Task: estimate the DFT (PBE) result for AgCuS2 (space group P2_1/c, no. 14).
Answer: DOS within ~0.2 eV of EF 0.393 states/eV per atom

Task: estimate the DFT (PBEsol) result for a (110) slab of chalcopyrite BeSiAs2 (3.8 Å slab).
Answer: electron affinity χ 4.40 eV

Task: estimate the HSE06@PBE result for a (100) slab of rutile-type silica (10.5 Å slab).
Answer: theoretical minimum direct energy gap 6.743 eV
As measured, bulk SiO2 (P42/mnm) has an optical gap of 8.75 eV (single crystal, 290 K, optical absorption threshold).

Task: estimate the MACE-MPA-0 (machine-learned potential) result for ordered ZnSe0.5S0.5 (space group P2, no. 3).
Answer: cell volume per atom 20.0 Å³/atom

Q: What does rSCAN give for a (100) slab of ordered W0.5Mo0.5Si2 (space group Cmmm, no. 65) (9.0 Å slab)?
A: The theoretical VBM–CBM gap is 0.00 eV.

Q: What does DFT (PBE) give for Mn2AlB2 MAB phase (space group Cmmm)?
A: The DOS within ~0.4 eV of EF is 0.561 states/eV per atom, the spin polarization P close to the Fermi level is 20.19 % and the maximum atom-resolved spin moment is 0.403 μB.
As measured, it has an ordered moment of 0.71 μB (for Mn, 1.6 K, neutron powder diffraction).

Task: estimate the RPBE+D3 result for a (11-20) slab of wurtzite aluminum arsenide (10.0 Å slab) (remark: doubtful: it includes the strain energy of another functional's geometry).
Answer: surface energy σ 0.81 J/m2

Q: What does PET-MAD-S 1.6 (machine-learned potential) give for a (100) slab of Sr2TiSnO6 (space group I4/m, no. 87) (8.5 Å slab)?
A: The surface energy σ is 1.29 J/m2.

Task: estimate the DFT-LDA result for the point defect Nb_Mo (site 1 of 2) in MoN (molybdenum mononitride) (space group P6_3/mmc, no. 194) (1 out of 16).
Answer: unit-cell parameter a 2.822 Å, unit cell dimension c 11.25 Å, mean dopant–neighbour distance over the 6 closest atoms 2.137 Å and change in average atomic volume 0.489 %

Q: What does DFT-LDA give for a (0001) slab of C40 niobium disilicide (space group P6_222, no. 180) (10.9 Å slab)?
A: The work function φ is 4.32 eV.
Experimentally, NbSi2 (P6222) has a work function of 4.2 eV.

Q: What does optB88-vdW give for O3-type sodium chromium disulfide (space group R-3m, no. 166)?
A: The maximum atom-resolved spin moment is 2.966 μB.
Experimentally, it has an ordered moment of 3 μB (O3-type layered, rhombohedral, for Cr, quoted experimental value).

Q: What does B3LYP give for ordered Ga0.2Al0.8As0.8Sb0.2 (space group R3m, no. 160)?
A: The theoretical VBM–CBM gap is 1.70 eV.

Task: estimate the r2SCAN+SOC result for a (11-20) slab of SnAl2 (space group P6_222, no. 180) (11.2 Å slab) (remark: doubtful).
Answer: DOS within ~0.2 eV of EF 0.402 states/eV per atom

Task: estimate the DFT (PBE) result for a (010) slab of CoNiCu (space group Imm2, no. 44) (5.4 Å slab).
Answer: work function φ 4.80 eV

Q: What does HSE06@PBE give for 2H-SnS2 (space group P-3m1)?
A: The theoretical VBM–CBM gap is 2.04 eV.
When it is measured, the band gap is 2.3 eV (hexagonal).

Q: What does DFT (PBEsol) give for a (001)-oriented film of LuS (lutetium monosulfide) (roughly 11 Å in thickness, outermost Lu sites occupied by Y)?
A: The DOS within ~0.2 eV of EF is 0.478 states/eV per atom.